Compound, Symmetry, System, experimental value, Theory, Remark, Result
Hf2CN, P4/mmm, "-2.4% biaxial strain in the (001) plane, other dimensions held", -, PET-MAD-S 1.6 (machine-learned potential), -, lowest zone-center optical phonon frequency (negative if imaginary) 140.5 1/cm
rhombohedral InGaPAs, No. 160, (0001) in-plane biaxial strain of -0.75%, -, MACE-MPA-0 (machine-learned potential), -, lowest zone-center optical phonon frequency (negative if imaginary) 57.72 1/cm
Fe2BiAsO6, R3, +3% biaxial strain in the (0001) plane, -, PET-OMat-S (machine-learned potential), -, elastic strain energy 15.40 meV/atom; mean in-plane normal stress in the tension-positive convention 5.986 GPa
monoclinic Y2SiGeO7, No. 8, -, -, r2SCAN, -, cell length a 6.946 angstrom; b lattice parameter 9.070 angstrom; c 4.847 angstrom; volumetric mass density 4.341 g/cc; average nearest-neighbor distance ⟨d_NN⟩ 1.780 angstrom; conventional-cell β 102.0 °
Sc2O3, R-3, -, Sc2O3 (Ia-3): volume 11.96 Å³/atom (diffraction), SevenNet-0 (machine-learned potential), -, cell volume per atom 12.6 A^3/atom
BaAl4, I4/mmm, -, "a = 4.539, c = 11.17 Å (tetragonal), density 3.54 g/cm³ (X-ray density)", r2SCAN, -, cell length a 4.568 angstrom; c 11.30 angstrom; volumetric mass density 3.454 g/cc; average nearest-neighbor distance ⟨d_NN⟩ 2.868 angstrom; minimum first-shell distance around Ba 3.501 angstrom; longest Ba–X distance (X = first-shell neighbor) 3.633 angstrom
monoclinic Sn2Ge2SSe3, No. 6, -, -, rev-vdW-DF2, -, orientationally averaged effective hole mass (harmonic average) 0.235 mₑ
tetragonal Pb2SeTe, No. 123, pressure: 1.5 GPa, -, LDA, -, cell volume per atom 28.9 A^3/atom
monoclinic Nb3W4, No. 8, -, -, PET-OMat-S (machine-learned potential), without LO-TO splitting, top zone-centre optical mode 236 1/cm
rhombohedral ZrNb5N6, No. 155, -, -, r2SCAN, -, cell length a 5.200 angstrom; c 16.70 angstrom; volumetric mass density 8.149 g/cc; average nearest-neighbor distance ⟨d_NN⟩ 2.200 angstrom
ZnS, P63/mmc, -, "ZnS (sphalerite, F-43m): formation enthalpy -202.9 kJ/mol (298 K)", PBE, -, enthalpy of formation -0.47 eV atom⁻¹
HfSnO4, P-4m2, at 3 GPa, -, HSE06@PBE, -, theoretical minimum vertical band gap 3.514 eV
monoclinic iridium diphosphide (IrP2), No. 14, -, -, PBEsol, doubtful, orientationally averaged effective hole mass (harmonic average) 0.408 mₑ
orthorhombic diniobium pentoxide (Nb2O5), No. 55, (001) in-plane biaxial strain of -0.75%, unstrained Nb2O5 (phase not stated): density 4.6 g/cm³ (given as specific gravity), PBE, -, cell length a 5.696 angstrom; b lattice parameter 12.05 angstrom; c 3.580 angstrom; volumetric mass density 3.593 g/cc; average nearest-neighbor distance ⟨d_NN⟩ 1.854 angstrom; minimum first-shell distance around Nb 1.798 angstrom
TaCr3Si4, R3, -, -, MACE-MPA-0 (machine-learned potential), -, enthalpy of formation -0.29 eV atom⁻¹
hexagonal Ni7Si4, No. 187, (0001) in-plane biaxial strain of +1.5%, -, PBEsol, -, electronic density of states near the Fermi level (within about 0.4 eV) 0.498 states/eV per atom; elastic strain energy 7.117 meV/atom; mean in-plane normal stress in the tension-positive convention 6.898 GPa
TaSnS4, -, "two-dimensional crystal, uniaxial strain of +1.5% in the sheet plane, transverse to the shortest primitive vector, no Poisson relaxation", -, LDA, -, "electronic density of states near the Fermi level (within about 0.2 eV) 0.420 states/eV per atom; elastic strain energy 2.210 meV/atom; in-plane uniaxial stress (+ tensile, − compressive) 1.109 N/m"
monoclinic manganous chloride (MnCl2), No. 12, -, -, r2SCAN0, -, theoretical energy gap 6.39 eV
21R-carborundum, -, +1.5% uniaxial deformation along [0001], unstrained SiC (P3m1): volume 10.34 Å³/atom (diffraction), PBEsol, -, cell volume per atom 10.5 A^3/atom
rhombohedral GaAlN2, No. 160, -, -, SevenNet-0 (machine-learned potential), -, cell volume per atom 11.2 A^3/atom
Ruddlesden-Popper distrontium titanate, No. 139, -, volume 13.58 Å³/atom (diffraction), rigid-ion Morse (force field), -, cell volume per atom 13.8 A^3/atom
tetragonal Pb2BiTaO6, No. 123, -, -, PBEsol, -, volumetric mass density 9.959 g/cc; average nearest-neighbor distance ⟨d_NN⟩ 2.223 angstrom; cell length a 4.212 angstrom; c 8.464 angstrom; average distance from the Ta site to its 2 nearest neighbors 1.929 angstrom
cubic Cr4C3N, No. 221, -, -, PBEsol, not the ground state, magnetization M 0.64 Bohr magnetons per atom
GeBiSbTe4, -, two-dimensional crystal, -, WC, doubtful, ionisation energy 4.67 eV